| compound | space group | case | method | remark | result | experiment |
|---|---|---|---|---|---|---|
| Sr2PbTiO6 | P4mm | Ta substituting for Ti, 1 in 4 | GGA-PBEsol | - | theoretical max. energy gap near EF 0.359 eV; theoretical energy gap between occupied and unoccupied states 0.000 eV | - |
| half-Heusler ScPdSb | - | Ti dopant on a Sc site (Ti_Sc), sublattice concentration 1/8 | HSE | doubtful | theoretical max. energy gap near EF 0.251 eV; net spin magnetization integrated over the cell 0.500 μ_B; largest atomic spin magnetic moment 0.464 μ_B | undoped ScPdSb (F-43m): band gap = 0.23 eV |
| ordered In0.5Ga0.5S | P-6m2, hexagonal | P dopant on a S site (P_S) (next to 3 Ga), 25% P doping | PBE+D3(BJ) | - | theoretical max. energy gap near EF 0.450 eV; theoretical energy gap between occupied and unoccupied states 0.000 eV | - |
| ThHf2O6 | P-31m, trigonal | N dopant on an O site (N_O), 2.78% N doping | HSE | doubtful | theoretical max. energy gap near EF 2.850 eV | - |